PET-OMat-S (machine-learned potential) predicts that zinc-blende HgTe has a volume of 37 Å^3/atom. Experiment gives it a volume of 34.01 Å³/atom (diffraction). DFT (PBEsol) gives NiAg2Cu4 [I4mm, tetragonal] (-1.5% (001) biaxial strain) a volume of 13 Å^3/atom. DFT (PBEsol) gives In2PAs [P3m1, trigonal] a volume of 27 Å^3/atom. MACE-MPA-0 (machine-learned potential) predicts that KNdTe2 [R-3m, rhombohedral] has a volume of 39 Å^3/atom. As measured, KNdTe2 (R-3m) has a volume of 36.97 Å³/atom (diffraction). DFT (PBE) gives MnCo2Pt [Pmm2, orthorhombic] a volume of 13 Å^3/atom. MACE-MPA-0 (machine-learned potential) predicts that CuCrS2 [R3m] has a volume of 17 Å^3/atom. As measured, it has a volume of 16.20 Å³/atom (4 K, diffraction). MACE-MPA-0 (machine-learned potential) gives LaPb2TaO6 [C2/m, monoclinic] (-3% (001) biaxial strain) a volume of 16 Å^3/atom. PET-OMat-S (machine-learned potential) predicts that B2NSb [R3m, rhombohedral] has a volume of 12 Å^3/atom. DFT (PBEsol) predicts that Li4WO4 [I4/m, tetragonal] (uniaxially strained by -1% along [100]) has a volume of 10 Å^3/atom. DFT (LDA) predicts that SnMgS2 [P4mm, tetragonal] (pressurized to 2 GPa) has a volume of 21 Å^3/atom. DFT (LDA) predicts that Li2LuCl5 [I4/m] has a volume of 21 Å^3/atom. AM05 predicts that SiGe [R-3m, rhombohedral] has a volume of 22 Å^3/atom.